We ran DFT-PBEsol on tetragonal Zr5PtFe4 (P4/mmm, tetragonal) (opposite spins on successive (100) layers) and found that its density is 9.175 g/cm^3 and its mean nearest-neighbor separation is 2.725 Å.
When monoclinic Rb4TeSSe4 (Cm, monoclinic) is calculated with MACE-MPA-0 (machine-learned potential), the cell volume per atom is 37.0 Å^3/atom.
When Cr4PtPdNi2 (Cmmm) (at 10 GPa) is calculated with DFT-PBEsol, the Debye characteristic temperature from elastic data is 512.0 K.
We ran HSEsol on tetragonal LuFeNSe (P4/mmm, tetragonal) (remark: not the ground state) and found that its calculated E_gap is 0.00 eV.
When CuInSn2O6 (R3) (-1.5% uniaxial strain along [0001]) is calculated with MVS, the electronic DOS in a window of about ±0.2 eV centered on the Fermi energy is 0.729 states/eV per atom.
When trigonal HfWS2Te2 (P3m1, trigonal) is calculated with SCAN, the electronic DOS in a window of about ±0.2 eV centered on the Fermi energy is 0.233 states/eV per atom.
When Mg3Y2Co2 (Cmmm) is calculated with DFT-r2SCAN, the a-axis lattice constant is 3.692 Å, the cell length b is 20.95 Å, the c-axis lattice parameter is 3.903 Å, the density is 4.056 g/cm^3, the mean nearest-neighbor separation is 2.731 Å and the shortest bond length from Co to its first coordination sphere is 2.221 Å.
When L12 TiCo3 (Pm-3m) (+3% biaxial strain in the (110) plane) is calculated with MEAM (force field), the cell volume per atom is 12.2 Å^3/atom. Experimentally, unstrained TiCo3 (Pm-3m) has a volume of 11.38 Å³/atom (diffraction).
We ran rVV10 on orthorhombic C14H8N2Se3 (Pca21, orthorhombic) and found that its calculated E_gap is 1.13 eV.
When rhombohedral Fe6Si (R-3m, rhombohedral) (at 5 GPa) is calculated with DFT-PBEsol, the cell volume per atom is 10.5 Å^3/atom.
When LiH2I (P21/m) (-0.75% biaxial strain in the (001) plane) is calculated with r²SCAN+D3(BJ), the cell volume per atom is 18.8 Å^3/atom.
When monoclinic C4HClN2S2 (P21/c, monoclinic) (at 0.5 GPa) is calculated with r²SCAN+D3(BJ), the lowest ω_opt(Γ) (< 0 if imaginary) is 30.34 cm⁻¹.